Calculated properties

According to DFT (PBEsol), the Ti2ZnSn (110) surface [Pmmm] (4.7 Å thick film) has a mean nearest-neighbour distance of 2.714 Å, a distance between the top and bottom atomic planes of the slab of 3.514 Å and a minimum atomic pair distance r_min of 2.660 Å. At the DFT (LDA) level, ordered Bi2Se1.5S1.5 [P2/m] (remark: doubtful: the gap is so narrow that the bands may be crossed or inverted) shows a calculated band gap of 0.1 eV. At the DFT (PBE) level, Cu substituting for Ni in NiS [R-3m] (1 in 14) shows an energy of substitution of 0.1 eV. According to MEAM (force field), FeCo3 [C2/c] has a cell volume per atom of 11 Å³ per atom. At the DFT (PBEsol) level, a neutral vacancy on the As sublattice (V_As) (site 2 of 3) in ordered Ga0.4Al0.6P0.4As0.6 [Cm] (calculated in a cell of 30 atoms) shows a total magnetic moment per cell of 0.990 μB and a largest atomic spin magnetic moment of 0.152 μB. According to DFT (PBEsol), the (11-20) surface of Cd2Hg2SeTe3 [P3m1] (11.3 Å film) has a surface formation energy of 0.2 J/m2. At the HSEsol level, the TiGe2O6 (001) surface [C2] (17.3 Å thick film) shows an EA of 4.2 eV. At the DFT (LDA) level, a two-dimensional structure of Sn3Se2S4 [P-1] (2-layer slab) (remark: doubtful) shows a hole effective mass mh* harmonically averaged over directions of 0.427 m_0. At the PBE+D3 level, Sb2Se2Te [R-3m] shows a calculated band gap of 0.3 eV. According to revTPSS, the (100) surface of Al2AsSb [P-4m2] (10.6 Å film) has an EA of 4.5 eV. According to DFT (r2SCAN), neutral interstitial Y (Y_i) in LaY3N4 [Cmmm] (32-atom supercell, elemental reference states) (remark: doubtful: it includes the strain energy of another functional's geometry) has a formation energy of 6.1 eV. According to hybrid DFT (HSE06), a neutral vacancy on the Sn sublattice (V_Sn) in zinc-blende tin monocarbide [F-43m] (calculated in a cell of 32 atoms) has a calculated maximum bandgap in the neighbourhood of the Fermi energy of 0.462 eV, a calculated energy gap between occupied and unoccupied states of 0.413 eV and a largest atomic spin magnetic moment of 0.421 μB. At the DFT (PBE) level, the (110) surface of BN [F-43m] (3.8 Å film) shows a surface formation energy of 3.0 J/m2. According to PBE+D3(BJ), a two-dimensional structure of ordered InSe0.5S0.5 [P63mc] (2-layer slab) (remark: doubtful) has an EA of 4.5 eV. According to DFT (LDA), SnGeSi2O8 [C2] has a hole effective mass mh* harmonically averaged over directions of 2.946 m_0. According to DFT (PBE), ordered Ga0.4Al0.6As0.8Sb0.2 [R3m] has a K0 of 60 GPa. At the DFT (PBEsol) level, Ag5CuSn6 [R-3] shows a mean density of states in a window of roughly ±0.4 eV centred on EF of 0.368 states/eV per atom. According to DFT (PBE), Mg2AuCu3 [R-3m] (biaxially strained by -0.75% in the (0001) plane ({111} in cubic notation)) has a cell parameter a of 4.961 Å and a unit-cell parameter c of 13.14 Å. At the DFT (PBE) level, Hf2ZrTiO8 [I-42m] shows a cell parameter a of 5.056 Å and a unit-cell parameter c of 10.52 Å. At the DFT (PBEsol) level, the (11-20) surface of In2AlSb3 [P3m1] (4.5 Å film) shows a surface formation energy of 0.4 J/m2. At the MACE-MPA-0+D3(BJ) (machine-learned potential) level, TiSiN2O [Cc] (remark: doubtful: it relaxed to a cell whose proportions differ from the given one's by over 8%) shows a modulus of rigidity (Hill average) of 51.17 GPa, a Young's modulus (Voigt–Reuss–Hill average) of 132.2 GPa, a Voigt-Reuss-Hill Poisson ratio ν_VRH of 0.292, an aggregate compressional wave velocity VP of 7.653 km s⁻¹, a transverse sound velocity vt of the polycrystalline aggregate of 4.146 km s⁻¹ and a θD from elastic constants of 580.1 K. According to DFT (LDA), the titanium(III) nitride (110) surface (7.4 Å thick film) (remark: doubtful: it includes the strain energy of another functional's geometry) has a surface formation energy of 3.3 J/m2. At the DFT (LDA) level, RhAsSe3 [C2/m] shows a mean density of states in a window of roughly ±0.4 eV centred on EF of 0.175 states/eV per atom. At the DFT (PBEsol) level, RbCd4As3 [R-3m] shows a cell volume per atom of 26 Å³ per atom. Measurements on RbCd4As3 (R-3m) find a volume of 26.70 Å³/atom (200 K, diffraction).